Simulation summary

Q: What does RPBE give for the (111) surface of L12 Pd3Au (space group Pm-3m)?
A: The vacuum work function is 5.12 eV.

Task: estimate the HSE06 result for strontium metagermanate (space group Pm-3m, No. 221).
Answer: computed E_g^dir 2.73 eV and computed E_g (with SOC) 2.01 eV
When it is measured, the smallest direct gap is 3.5 eV (cubic perovskite) and the band gap is 2.8 eV (cubic perovskite).

Task: estimate the r²SCAN result for interstitial N in Hf11N12 (space group P-1).
Answer: interstitial nitrogen binding energy -2.59 eV, relaxation volume Ω_rel of an interstitial nitrogen atom 5.2 Å³ and change in the cell's net magnetic moment due to a single nitrogen interstitial 0.00 μB

Task: estimate the r²SCAN result for GaAlAsP (space group R3m).
Answer: Young's modulus (Y) 125 GPa

Task: estimate the r²SCAN result for MnPt5 (space group C2/m).
Answer: crystallographic density D_x 18.84 g/cm^3, E_coh 5.59 eV/atom and density of states at the Fermi level 1.051 per eV per atom

Q: What does r²SCAN give for CsTmSiS4 (space group P212121, No. 19) (remark: 4f moments left out)?
A: The magnetic moment is 0.00 μB/atom.

Task: estimate the r2SCAN, against HSE06's band edges result for a Mo substitutional on Bi (Mo_Bi) in BiScS3 (space group R3c, No. 161).
Answer: donor depth below E_c 1.93 eV, acceptor ionization energy 2.05 eV and distance of the deepest charge transition level from the closer band edge 0.50 eV

Task: estimate the r²SCAN result for Ga4SnSb2Te (space group I-42m, No. 121).
Answer: shear modulus 30 GPa and Young's modulus (Y) 75 GPa

Task: estimate the r²SCAN result for Ba8CrNb7O28 (space group Cm, No. 8).
Answer: atomic volume 20.1 Å^3/atom

Q: What does r2SCAN+rVV10 give for the (100) face of Sc4O4Se3 (space group Amm2, No. 38) (remark: a learned potential puts a cut that couldn't be used 0.12 J/m² lower; the crystal distorts in a learned potential)?
A: The electron affinity χ from a semilocal functional is 4.20 eV and the ionisation potential from a semi-local functional is 5.09 eV.

Q: What does r²SCAN give for Cs2Ag2TiS4 (space group P42/mcm, No. 132)?
A: The magnetic moment is 0.00 μB/atom.

Q: What does HSE06 give for Cu2SiSe2S (space group Cmc21, No. 36)?
A: The computed E_g^dir is 2.10 eV and the computed E_g (with SOC) is 1.87 eV.

Q: What does r²SCAN give for Ga at an interstitial site (Ga_i) in Co3Pt5 (space group Cmmm, No. 65) (remark: with one Co atom pushed out of its site)?
A: The relaxation volume Ω_rel of an interstitial gallium atom is 15.0 Å³.

Task: estimate the HSE06 result for Na2SrO2 (space group P-3m1, No. 164).
Answer: computed VBM–CBM gap 4.34 eV

Q: What does r2SCAN+rVV10 give for Ba4Bi4Se11 (space group Pnnm, No. 58)?
A: The computed VBM–CBM gap is 0.96 eV.

Task: estimate the r2SCAN+D4 result for Bi3Te4 (space group R-3m).
Answer: magnetic moment 0.00 μB/atom

Q: What does r²SCAN give for the (10-17) surface of SmGeO (space group R-3m) (remark: may be polar)?
A: The surface energy σ is 0.96 J/m^2.

Task: estimate the r²SCAN result for a neutral vacancy on the Se sublattice (V_Se) in chalcopyrite silver gallium diselenide (space group I-42d, No. 122).
Answer: total magnetic moment change ΔM upon vacancy formation 0.00 μB

Task: estimate the HSE06 result for α-lithium metaaluminate.
Answer: computed E_g^dir 8.62 eV

Q: What does r²SCAN give for Ba2Ni5Ge4 (space group C2/m, No. 12)?
A: The ΔH_f is -0.47 eV/atom.

Q: What does r²SCAN give for TaMo (space group Cmmm)?
A: The shear modulus is 78 GPa and the Young's modulus (Y) is 211 GPa.

Q: What does r²SCAN give for Ba4LuAu7F32 (space group P1)?
A: The magnetic moment is 0.00 μB/atom.

Task: estimate the r²SCAN result for the (0001) face of Y5Ga3 (space group P63/mcm, No. 193).
Answer: vacuum work function 2.88 eV

Task: estimate the r²SCAN result for FeSe2 (space group P1).
Answer: ΔH_f -0.15 eV/atom
When FeSe2 (phase not stated) is measured, the formation enthalpy is -108.7 kJ/mol, or -0.3755 eV/atom (298.15 K, derived from measured decomposition enthalpy at 857 K, decomposition calorimetry).